{"formula": "Ti4GeC2P", "sg": "P-6m2", "case": "under uniaxial strain of -1% in the [11-20] direction", "xc": "r²SCAN", "unit-cell edge length a [angstrom]": 3.140, "c [angstrom]": 12.18, "density ρ [g cm⁻³]": 5.123, "average nearest-neighbour interatomic distance [angstrom]": 2.257, "shortest Ge–neighbor distance in the first coordination shell [angstrom]": 2.741, "maximum distance from Ge to its first-shell neighbors [angstrom]": 2.743}
{"formula": "ordered Mg0.5Cd0.5BeS2", "sg": "P3m1", "xc": "GGA-PBEsol", "calculated smallest valence-to-conduction band gap at the same k-point [eV]": 2.071}
{"formula": "ordered Sc0.25In0.25Al0.5N", "sg": "P4/mmm", "xc": "r²SCAN", "remark": "doubtful", "directionally averaged hole effective mass (harmonic mean) [m_e]": 0.568}
{"formula": "gold tantalum selenide Au3TaSe4", "sg": "Ima2", "xc": "PET-OMat-S (machine-learned potential)", "ΔE_f [eV/atom]": -0.18}
{"formula": "Co-Ag-Ru compound CoAgRu6", "sg": "P2/m", "case": "lattice parameters set to CoAgCu6 values", "xc": "HSE", "calculated band-gap energy [eV]": 0.00}
{"formula": "ordered NiBr0.5Cl1.5", "sg": "P1", "case": "ordered, space group P1, 36% unlike pairs", "xc": "r2SCAN+rVV10", "remark": "doubtful: the gap is so narrow that the bands may be inverted", "conduction-band effective mass [m_e]": 1.41}
{"formula": "ordered In0.5Al0.5As", "sg": "P3m1", "xc": "SCAN", "V/N [Å3/atom]": 25.4}
{"formula": "platinum lead phosphide Pt5PbP", "sg": "P4/mmm", "case": "(110) biaxial strain, ε = +2.4%", "xc": "r²SCAN", "electronic DOS in a window of about ±0.2 eV centered on the Fermi energy [states/eV per atom]": 0.354, "strain energy per atom [meV per atom]": 19.86, "average in-plane stress (tensile positive) [GPa]": 7.637}
{"formula": "indium manganese gallium hydride InMnGaH6", "sg": "P312", "xc": "GGA-PBEsol", "largest local spin magnetic moment μ_spin [μ_B]": 1.066, "magnetocrystalline anisotropy energy (MAE, easy axis positive) [meV per atom]": 0.047, "magnetocrystalline anisotropy energy per unit volume (positive values favor an easy axis) [MJ/m³]": 0.775, "M_orb for the most magnetic atomic species [μ_B]": 0.058}
{"formula": "potassium lithium cadmium sulfide KLiCdS2", "sg": "C2/m", "xc": "GGA-PBEsol", "bulk modulus B [GPa]": 30}
{"formula": "BiSeI", "sg": "P21/m", "case": "(100) biaxial strain, ε = -1%", "xc": "rev-vdW-DF2", "V/N [Å3/atom]": 35.4, "lab value": "unstrained BiSeI (Pnma): volume = 32.34 Å³/atom (293 K, diffraction)"}
{"formula": "La2NiAs", "sg": "Pnma", "xc": "BEEF-vdW", "V/N [Å3/atom]": 25.2}
{"formula": "TaNb3W2Mo6", "sg": "Immm", "xc": "LAK", "electronic DOS in a window of about ±0.4 eV centered on the Fermi energy [states/eV per atom]": 0.487}
{"formula": "cadmium tin telluride CdSnTe2", "sg": "P4/mmm", "case": "lattice parameters set to PbSnTe2 values", "xc": "GGA-PBEsol", "elastic modulus C13 [GPa]": 13.46, "elastic modulus C33 [GPa]": 61.42, "elastic modulus C44 [GPa]": 15.02, "ν_H": 0.243, "polycrystalline P-wave velocity [km s⁻¹]": 2.928, "aggregate shear-wave velocity V_S [km s⁻¹]": 1.706}
{"formula": "ZnS2C2Se6F6", "sg": "R-3", "xc": "rev-vdW-DF2", "electronic DOS in a window of about ±0.4 eV centered on the Fermi energy [states/eV per atom]": 0.126}
{"formula": "SbGaSe2Te", "sg": "Cm", "xc": "r2SCAN+D3(BJ)", "mean distance d_avg of the 6 nearest atoms from the Sb site [angstrom]": 2.925}